Simulation summary

Mg4Ba2Te5S in C2 by rVV10+SOC (remark: doubtful: it includes the strain energy of another functional's geometry) -> ΔH_mix relative to BaMg2S3 (Immm) and BaMg2Te3 (Immm) 16.54 meV atom⁻¹
AlCu4Au5 in P4/mmm, neutral v_Cu (next to 8 Au and 6 Cu), relative to the pure elements, supercell of 40 atoms by r²SCAN+SOC (remark: doubtful: it includes the strain energy of another functional's geometry) -> defect formation enthalpy ΔH_f 0.61 eV
BiLa3O3 in C2/m, Y_La (site 1 of 3), on 1 of 18 sublattice sites by r²SCAN+rVV10 -> calculated largest gap near E_F 0.745 eV, calculated gap between the highest occupied and lowest unoccupied levels 0.745 eV
Cu2RbI3 (001) surface in Pnma, 16.6 Å thick by HSE12s -> calculated energy band gap 3.80 eV
Ca3SiO in Imma, P substituting for O, 1 in 6 by HSE06 -> calculated largest gap near E_F 0.751 eV, calculated gap between the highest occupied and lowest unoccupied levels 0.000 eV [experiment: undoped Ca3SiO (Imma): band gap 0.87 eV (powder, diffuse reflectance)]
zinc-blende BP in F-43m by GW (G₀W₀@HSE06) -> calculated energy band gap 2.26 eV [experiment: band gap 2.0 eV (adamantine, 300 K)]
Sb2Te2SeS in P-1 by SOGGA -> bulk modulus K 24 GPa
PbZnF6 in R-3 by HISS+SOC -> calculated smallest direct gap 4.987 eV
HfTi7S8 in P-6m2 by PBEsol -> mean density of states in a window of roughly ±0.4 eV centred on E_F 0.296 states/eV per atom, ΔH_mix relative to TiS (P-6m2) and HfS (P-6m2) 6.972 meV atom⁻¹
Al6As5Sb in Pmm2 by r²SCAN+D3(BJ) -> calculated largest gap near E_F 1.148 eV, calculated gap between the highest occupied and lowest unoccupied levels 1.148 eV
AuPt5V4 in P4/mmm by PET-OMat-S (machine-learned potential) -> volume per atom 14.8 Å³ per atom
Sc5SbTe5 in P-1, neutral v_Te (site 2 of 3), 33-atom simulation cell by LDA -> mean density of states in a window of roughly ±0.4 eV centred on E_F 0.513 states/eV per atom
Cu2SrBaSi2, (11-20)-cut slab, ~8 Å thick by HSE06 (remark: doubtful: this k-mesh is coarse for a metal) -> workfunction 3.19 eV
Al2In6N5P3 in Cm, neutral N_i, 32-atom simulation cell by r²SCAN+SOC -> mean density of states in a window of roughly ±0.4 eV centred on E_F 0.112 states/eV per atom
Rb2Se2O7 in C2/c, N_O (site 1 of 4), on 1 of 28 sublattice sites by HSE06 -> calculated largest gap near E_F 2.937 eV, calculated gap between the highest occupied and lowest unoccupied levels 2.937 eV, total spin moment m_s of the cell 1 μB, highest spin magnetic moment among all atomic sites 0.705 μB
chalcopyrite MgSiAs2 in I-42d, Re substituting for Mg, 1 in 16 by PBEsol -> energy of substitution 4.16 eV
AgTeF6 in P-31c, Bi substituting for Te, 1 in 4 by r2SCAN -> mean density of states in a window of roughly ±0.4 eV centred on E_F 0.196 states/eV per atom
Cu2NiPd3 in P4/mmm by LDA -> mean density of states in a window of roughly ±0.4 eV centred on E_F 1.083 states/eV per atom, spin polarization near the Fermi level -35.43 %, highest spin magnetic moment among all atomic sites 0.801 μB
Ni2PtFe in I4/mmm, neutral Ni_Fe (site 2 of 2), relative to the pure elements, supercell of 48 atoms by MACE-MPA-0 (machine-learned potential) -> defect formation enthalpy ΔH_f 0.37 eV
AgZrHfMg, (110)-cut slab, ≈9 Å thick, Ag → Li substitution at the outermost Ag sites by HSE06 -> calculated energy band gap 0.00 eV
AlLuO3 in Imma, neutral Li_i, 40-atom simulation cell by DSH -> calculated largest gap near E_F 6.207 eV, calculated gap between the highest occupied and lowest unoccupied levels 0.571 eV, total spin moment m_s of the cell 1 μB, highest spin magnetic moment among all atomic sites 0.114 μB
BiIn2Ti5 (100) surface in I4/mmm, 4.2 Å thick by vdW-DF3-opt2 -> workfunction 4.22 eV
Co3PtNi3 in P63/m, (0001) surface, 4.1 Å film by PBEsol -> workfunction 5.21 eV
Al3InMg2O8 in C2/m, neutral v_O (next to 1 Al), 28-atom simulation cell by SCAN -> calculated largest gap near E_F 2.845 eV, calculated gap between the highest occupied and lowest unoccupied levels 2.845 eV